DFT results

* rhombohedral Ga2InB2As5 (R3m), at 1.5 GPa: DFT-PBEsol volume 19.5 Å³ per atom
* cubic GaZnCoPt (F-43m): hybrid DFT (HSE06) (remark: not the ground state) volume 13.9 Å³ per atom
* orthorhombic Cu2WV (Cmmm): DFT (LDA) volume 12.5 Å³ per atom
* monoclinic InNaRb2I4 (P2/m): vdW-DF3-opt2 volume 42.9 Å³ per atom
* tetragonal lanthanum orthoarsenate (I4_1/a), at 1.5 GPa: DFT-PBEsol volume 13.0 Å³ per atom
* rhombohedral Mg5S4Te (R3m): DFT-PBEsol volume 24.4 Å³ per atom
* tetragonal ZrScTe (P4/nmm): r2SCAN+SOC volume 22.8 Å³ per atom
* hexagonal SnScCu (P6_3mc): hybrid DFT (HSE06) volume 19.2 Å³ per atom
* Co2AlSi2 (P-3m1): DFT (r2SCAN) volume 12.0 Å³ per atom
* tetragonal PtLa2CaSr (P4/mmm): r2SCAN+SOC volume 39.3 Å³ per atom
* monoclinic InPS2Se2 (C2): r2SCAN+D3(BJ) volume 26.0 Å³ per atom
* tetragonal AlMgBa (I4/mmm): optB88-vdW volume 31.5 Å³ per atom
* tetragonal MnTiSb (P4/nmm): MS0 volume 17.0 Å³ per atom
* cubic Sn2Ag (Fm-3m): PET-OMAD-S (machine-learned potential) volume 24.8 Å³ per atom
* NaCl-type hafnium monocarbide, +1% biaxial strain in the (111) plane: SG4 volume 12.4 Å³ per atom
* TaPt2Ag (P4/mmm): mBEEF volume 15.9 Å³ per atom
* 3R-silver aluminum oxide, -0.75% uniaxial strain along [1-100]: PET-OMAD-S (machine-learned potential) volume 10.9 Å³ per atom; vs observed: unstrained AgAlO2 (P63/mmc): volume 11.09 Å³/atom (diffraction)
* SnGeSSe (Pmmn), at 1.5 GPa: PET-MAD-S 1.6 (machine-learned potential) (remark: doubtful: it relaxed to a cell whose proportions differ from the given one's by over 8%) volume 24.0 Å³ per atom
* tetragonal Al3Co8C (P422): DFT (r2SCAN) volume 11.3 Å³ per atom
* rhombohedral Zn2Cd2CaTe5 (R3m): DFT-PBEsol volume 33.0 Å³ per atom
* orthorhombic RuMgO4 (Pnc2), +0.8% biaxial strain in the (001) plane: DFT (r2SCAN) volume 10.6 Å³ per atom
* triclinic In2Se5S (P1), -1% uniaxial strain along [001]: HSE06+D3(BJ) volume 26.3 Å³ per atom
* rhombohedral CdMgTe2 (R3m), -2% uniaxial strain along [0001]: DFT-PBEsol volume 33.6 Å³ per atom
* hexagonal TlY2CsSe4 (P-6m2), +1% uniaxial strain along [0001]: MS-B86bl volume 31.8 Å³ per atom